Calculated properties

Crystal	Symmetry	Case	Functional	Result	lab value
YGaN2	R-3m, rhombohedral	-	PBEsol	bulk modulus 186 GPa	-
FeCo2Te4	C2/m, monoclinic	at 5 GPa	PBE	volume 18.7 Å³/atom	-
RuWO5	I4mm, tetragonal	+2.25% shear strain between [100] and [001]	PBEsol	calculated band gap 0.00 eV	-
cubic BaFeO3	Pm-3m	-	WC	density of states within about 0.2 eV of the Fermi level 0.226 states/eV per atom; spin polarisation near the Fermi level -12.37 %; largest spin moment on one atom 2.796 μB	-
LaN	Fm-3m, cubic	on the lattice of TmN	PW91	density of states within about 0.2 eV of the Fermi level 0.366 states/eV per atom	-
ordered CdS0.5Se0.5	R-3m, rhombohedral	-	PBEsol	volume 21.0 Å³/atom	-
T′-Pr2CuO4	-	-1% biaxial strain in the (001) plane	PBE	strain normal to the (001) plane 0.566 %	-
MgSnSiO5	Amm2, orthorhombic	+2.4% uniaxial strain along [001]	HSE06	calculated band gap 3.91 eV	-
La2FeAlO6	P4/mmm	-	vdW-DF-cx	density of states within about 0.2 eV of the Fermi level 0.279 states/eV per atom; spin polarisation near the Fermi level -58.43 %	-
GaAl2BN4	Pm	-	HSEsol	calculated band gap 5.02 eV	-
Ta3CN2	Amm2	-	PBEsol	longest distance from N to its first shell of neighbours 2.190 Å	-
alpha-GeTe	-	at 4 GPa	PBEsol	volume 25.2 Å³/atom	GeTe (Fm-3m) at ambient pressure: volume = 27.27 Å³/atom (diffraction)